Crystal & Space group & Case & Method & Remark & Result & experimental value \\
\hline
manganese mercury sulfide (Mn2HgS3) & Imm2 & (1 0 0) facet, 6.1 Å thin film & PBE & - & E_vac − EF 4.7 eV & - \\
(1 1 0)-oriented rock-salt NaBr surface & Fm-3m & 8.4 Å thin film & r2SCAN & - & surface energy 0.3 J/m2 & NaBr (Fm-3m): surface energy = 0.178 J/m² ((001) face, extrapolated to 0 K, cleavage or contact angle) \\
Cs2PdHgI5Cl & Fmm2 & - & PBE & - & theoretical density 4.807 g cm⁻³; nearest-neighbor distance averaged over all atoms 2.900 Å; lattice constant a 11.96 Å; b-axis length 12.23 Å; lattice parameter c 11.73 Å; average distance between each Cl atom and its closest neighbour 2.381 Å & - \\
MnFe3 & C2/m & (010) surface, 6.0 Å film & LDA & doubtful & density of states N(E) averaged over approximately EF ± 0.2 eV 1.756 states/eV per atom & - \\
Sn2S3Te & P3m1 & neutral S-site vacancy (site 2 of 3), supercell of 24 atoms & r²SCAN+rVV10 & - & density of states N(E) averaged over approximately EF ± 0.4 eV 0.238 states/eV per atom & - \\
palladium telluride (PdTe2) & - & (10-10) surface slab, ~11 Å thick, outermost Te replaced by P & PBE & - & E_vac − EF 5.1 eV & - \\
lanthanum yttrium gallium oxide (LaYGa2O6) & I-42m & - & PBEsol & - & formation enthalpy -2.8 eV per atom & - \\
RuNi3GeSi & Pmn21 & - & PBE & doubtful: it includes the strain energy of another functional's geometry & formation enthalpy -0.3 eV per atom & - \\
Pt4GeSi3 & Pmc21 & neutral Pt self-interstitial, supercell of 32 atoms & r2SCAN & - & density of states N(E) averaged over approximately EF ± 0.4 eV 0.236 states/eV per atom & - \\
PtAgCuZn intermetallic & Pmm2 & (1 1 0) facet, 6.7 Å thin film & PET-MAD-S 1.6 (machine-learned potential) & - & surface energy 1.2 J/m2 & - \\
molybdenum nitride (MoN) & I4/mmm & (1 1 0) facet, 6.0 Å thin film & PBE & - & calculated band gap 0.0 eV & bulk MoN (P63mc): band gap = 0 eV (a metal, no gap) \\
Si2Ge2H & - & free-standing 2D crystal, H → Br in the outermost H layer & r2SCAN & - & electron affinity χ 5.0 eV & - \\
tantalum zirconium sulfide (TaZrS4) & P2/m & neutral Ta-site vacancy, supercell of 24 atoms & r²SCAN+D3(BJ) & - & density of states N(E) averaged over approximately EF ± 0.4 eV 0.224 states/eV per atom & - \\
WSiC2 & R3m & neutral C-site vacancy (3-fold site), supercell of 28 atoms & PBE & - & density of states N(E) averaged over approximately EF ± 0.4 eV 0.327 states/eV per atom & - \\
Na2Li2BaSr3H12 & P-4m2 & - & PBE & - & CBM effective mass 0.40 m0 & - \\
(0 1 0)-oriented Ga3PAs2 surface & Imm2 & 5.9 Å thin film & LDA & - & calculated minimum direct band gap 0.768 eV & - \\